According to PBE, the (11-20) AlGaSb2 surface (P3m1) (4.3 Å thick film) has an electron affinity (EA) of 3.80 eV.
At the PBE+D3(BJ) level, a sheet of BiSbTe3 (R3m) (1 layer) shows an electron affinity (EA) of 4.23 eV.
According to MACE-MPA-0+D3(BJ) (machine-learned potential), Sc2Lu5LaO12 (Cm) has a G_Hill of 58.33 GPa, a polycrystalline Young's modulus (Hill) of 154.1 GPa, a max. Γ phonon freq. (computed cell) of 628.7 cm^-1, a Voigt-Reuss-Hill Poisson ratio ν_VRH of 0.321, a longitudinal sound velocity vl (polycrystalline) of 5.201 km/s and a vt (polycrystal) of 2.673 km/s.
At the r2SCAN+rVV10 level, Ag3Sb (Pmmn) (with +2% equibiaxial strain applied parallel to (010)) shows a near-Fermi-level density of states (DOS, window half-width ≈ 0.4 eV) of 0.208 states/eV per atom.
At the PBEsol level, Ag3Co3Fe2 (P4mm) shows a formation enthalpy of 0.25 eV per atom.
At the GLLB-SC level, an isolated sheet of W2Se3S (Cm) (layer count 1) shows a theoretical Eg (direct) of 2.292 eV.
According to PBEsol, the (001) B20 CrSi surface (4.5 Å thick film) (remark: doubtful) has a near-Fermi-level density of states (DOS, window half-width ≈ 0.2 eV) of 0.594 states/eV per atom.
According to PBE, the neutral molybdenum vacancy (V_Mo) (site 2 of 2) in MoWN2 (P3m1) (32-site supercell, all Δμ = 0 relative to the elemental phases) has a formation energy E_f of 0.16 eV.
At the PBEsol level, the (10-10) Pt2Si surface (P-62m) (22.5 Å thick film) shows a vacuum work function of 5.22 eV. In the lab, Pt2Si (I4/mmm) shows a work function of 5.6 eV.
According to MACE-MPA-0+D3(BJ) (machine-learned potential), Cr2LiNaF8 (Immm) has a G_Hill of 24.97 GPa, a polycrystalline Young's modulus (Hill) of 64.13 GPa, a max. Γ phonon freq. (computed cell) of 544.3 cm^-1 and a LiCrF4–NaCrF4 mixing energy (P2/m endmembers as reference) of 9.789 meV atom⁻¹.
According to SevenNet-l3i5 (machine-learned potential), an antimony substitutional on niobium (Sb_Nb) in WNbS3Te (P3m1) (1 of 4 replaced) (remark: doubtful: it includes the strain energy of another functional's geometry) has a substitution energy E_sub of 2.97 eV.
According to PBE+D3(BJ), neutral interstitial fluorine (F_i) in alpha-GaN (36 atoms per supercell) (remark: doubtful) has a total spin moment per cell of 0.000 Bohr magnetons and a maximum spin magnetic moment on a single atom of 0.000 Bohr magnetons.
According to vdW-DF-cx, a neutral C vacancy in Ti2GaC MAX phase (P63/mmc) (32-atom cell) has a near-Fermi-level density of states (DOS, window half-width ≈ 0.4 eV) of 0.465 states/eV per atom.
According to PBEsol, W6Ta (C2/m) has a V/N of 15.9 Å³/atom.
According to PET-MAD-S 1.6 (machine-learned potential), MoV2TiSi8 (Pmm2) has a V/N of 13.3 Å³/atom.
According to rSCAN, MgZnSe2 (P63mc) (remark: doubtful: it includes the strain energy of another functional's geometry) has a formation enthalpy of -1.14 eV per atom.
At the PBEsol level, the (100) surface of Ga4AlP2As3 (I-4m2) (5.9 Å film) shows an electron affinity (EA) of 5.03 eV.
According to Stillinger-Weber (force field), wurtzite CdS (P63mc) has a V/N of 24.8 Å³/atom. In experiments on it, the volume is 25.12 Å³/atom (diffraction).
At the WC level, the neutral aluminum vacancy (V_Al) in a sheet of AlSb (Al-rich limit, 36-atom supercell) (remark: doubtful: it includes the strain energy of another functional's geometry) shows a formation energy E_f of -0.03 eV.
At the PBE+rVV10L level, PdFeZrSi2 (I-4m2) shows a near-Fermi-level density of states (DOS, window half-width ≈ 0.2 eV) of 0.550 states/eV per atom.
At the PBE level, neutral interstitial hydrogen (H_i) in Ge4SnSiN8 (R3m) (28 atoms per supercell) shows a maximum change in position of a host atom of 0.378 Å.
At the r2SCAN level, the (110) θ-Al2O3 surface (8.6 Å thick film) shows an electron affinity (EA) of 2.91 eV. In experiments on Al2O3 (phase not stated), the electron affinity is 1 eV.
At the PBEsol level, MoZr3C4 (C2/m) shows an a-axis lattice constant of 10.74 Å, a b of 3.233 Å, a length of lattice vector c of 5.595 Å and a β (conventional cell) of 100.1 °.
At the PBE+D3(BJ) level, an isolated sheet of CdCl2 (R-3m) (layer count 1) shows an electron effective mass m* of 0.47 m_e.
According to r2SCAN+rVV10, the (010) surface of Ag2Ni3Sn2 (Cm) (10.0 Å film) has a vacuum work function of 4.57 eV.
At the r2SCAN level, the (111) cubic PtRb2I6 surface (19.3 Å thick film) shows an electron affinity (EA) of 4.94 eV.
According to PBEsol, a (111) thin film of CaCl2 (thickness ≈ 8 Å, F substituted for the outermost Cl) has an electron affinity (EA) of 1.53 eV.
At the HSE06@PBE level, a (10-10) film of ZnS (about 10 Å thick) shows an electron affinity (EA) of 3.49 eV.
According to HSE06, an isolated sheet of SnO (Pnma) (2 monolayers) has an ionization energy of 5.73 eV. As measured, SnO (P4/nmm) has an ionisation energy of 4.65 eV (film, p-type, measured in air, photoelectron spectroscopy in air).
At the vdW-DF2 level, the (001) B20 NiSi surface (8.9 Å thick film) shows a near-Fermi-level density of states (DOS, window half-width ≈ 0.2 eV) of 0.316 states/eV per atom.
At the LDA level, the (0001) hexagonal close-packed Ti surface (9.3 Å thick film) shows a theoretical Eg of 0.00 eV. In experiments on bulk Ti (P63/mmc), the band gap is 0 eV (a metal, no gap).
At the PBE+D3(BJ) level, the (100) InGa2PAs2 surface (I-4m2) (8.1 Å thick film) shows an electron affinity (EA) of 3.88 eV.